With rVV10, we obtain for C<sub>3</sub>HClS<sub>3</sub> (#14) (remark: doubtful) a hole eff. mass (directional harmonic avg.) of 2.339 mₑ.
With PBEsol, we obtain for HfCu<sub>2</sub>Cs<sub>2</sub>Se<sub>4</sub> (#5) (remark: doubtful: it relaxed to a cell whose proportions differ from the given one's by over 8%) a total energy minus that of the C222 configuration in which 100% of pairs are unlike of 126.7 meV/atom.
Calculations on USrBa<sub>2</sub>O<sub>6</sub> (#225) with HSE06 yield a calculated E<sub>g</sub>^dir of 4.295 eV and a hole eff. mass (directional harmonic avg.) of 1.525 mₑ.
Calculations on ScInTe3 (Cmc21) (-4.5% uniaxial strain along [100]) with HSE06+D3 yield a ⟨ε<sub>⊥</sub>⟩ of 1.141 %.
Calculations on PbSnAlLiO<sub>6</sub> (#146) with r2SCAN yield an enthalpy of formation of -2.0 eV atom⁻¹.
Calculations on ZnMg<sub>5</sub> (#51) with HSE06 yield a calculated E<sub>g</sub> of 0.0 eV.
Calculations on La2Co2O5 (Pbam) with HSE06 yield a largest local magnetic moment (spin contribution) of 2.715 μB.
Calculations on In<sub>5</sub>Au<sub>3</sub>Ni<sub>3</sub>Pd (#156) with PBEsol+DMFT yield a maximum dynamically screened moment of a d shell in the paramagnetic state of 0.082 μB, an instantaneous d-shell moment (maximum over sites) of 0.982 μB and a mass enhancement m*/m of 1.241.
Calculations on Pt<sub>2</sub>TiS<sub>5</sub>Se (#8) (+1.5% [100] uniaxial strain, lateral dimensions fixed) with r2SCAN+D3(BJ) yield a calculated E<sub>g</sub>^dir of 0.889 eV.
With LDA, we obtain for PdNiSrSi (#160) a mean density of states in a window of roughly ±0.2 eV centred on E<sub>F</sub> of 0.557 states/eV per atom and an average band velocity magnitude at E<sub>F</sub> of 5.750 10⁵ m/s.
Calculations on Ni4AuAl3 (P4/mmm) with r2SCAN yield a volume of 12 Å3/atom.
With PET-MAD-S 1.6 (machine-learned potential), we obtain for Cs2PoI6 (Fm-3m) (+3% biaxial strain in the (110) plane) a volume of 50 Å3/atom. In experiments on unstrained Cs2PoI6 (Fm-3m), the volume is 45.52 Å³/atom (diffraction).
Calculations on 1T-PtS<sub>2</sub> (sheared by +4.5% between the [11-20] and [0001] axes) with r2SCAN (remark: doubtful) yield a CBM effective mass of 0.30 mₑ.
With vdW-DF, we obtain for VSb3S8 (R-3m) (on the lattice of VSb3Se8) a net magnetic moment μ of 0.1 μ_B/atom.
With PBEsol, we obtain for GaIrCr (#156) (remark: doubtful) an elastic tensor component C<sub>13</sub> of 130.9 GPa, an elastic tensor component C<sub>33</sub> of 353.8 GPa, an elastic tensor component C<sub>44</sub> of 52.05 GPa, a largest local magnetic moment (spin contribution) of 2.216 μB, a Hill-averaged Poisson ratio of 0.357 and a speed of sound (longitudinal, polycrystalline) of 4.764 km s⁻¹.
With HSE06, we obtain for Y4Cu4Se3STe4 (Pm) a volume of 27 Å3/atom.
Calculations on MnCa<sub>2</sub>Se<sub>3</sub> (#63) (FM spin arrangement) with r2SCAN yield a hole eff. mass (directional harmonic avg.) of 0.725 mₑ and a largest local magnetic moment (spin contribution) of 4.289 μB.
Calculations on NiCuRu<sub>4</sub> (#156) with r2SCAN yield a mean density of states in a window of roughly ±0.2 eV centred on E<sub>F</sub> of 0.931 states/eV per atom.
Calculations on hcp Cd (under an applied pressure of 1.5 GPa) with r2SCAN yield a lowest zone-centre optic mode frequency (negative when imaginary) of 43.32 1/cm.
Calculations on UGeO<sub>4</sub> (#141) with PBEsol (remark: doubtful) yield a calculated E<sub>g</sub> of 0.0 eV.
Calculations on Ga<sub>2</sub>Ir<sub>2</sub>Mg (#127) (under an applied pressure of 6 GPa) with r2SCAN yield a mean density of states in a window of roughly ±0.2 eV centred on E<sub>F</sub> of 0.229 states/eV per atom.
With SevenNet-l3i5 (machine-learned potential), we obtain for Cu<sub>3</sub>Lu<sub>2</sub>Y (#123) an elastic tensor component C<sub>44</sub> of 23.97 GPa, a Hill-averaged Poisson ratio of 0.347, a speed of sound (longitudinal, polycrystalline) of 3.526 km s⁻¹, a v<sub>t</sub> (polycrystal) of 1.706 km s⁻¹ and a θ<sub>D</sub> from elastic constants of 210.6 K.
With LDA, we obtain for MoVTiN<sub>3</sub> (#156) a mean density of states in a window of roughly ±0.2 eV centred on E<sub>F</sub> of 0.492 states/eV per atom.
Calculations on Al<sub>2</sub>Sc<sub>2</sub>Y<sub>3</sub>N<sub>7</sub> (#139) with PET-OMat-S+D3(BJ) (machine-learned potential) yield a lowest zone-centre optic mode frequency (negative when imaginary) of -262.0 1/cm.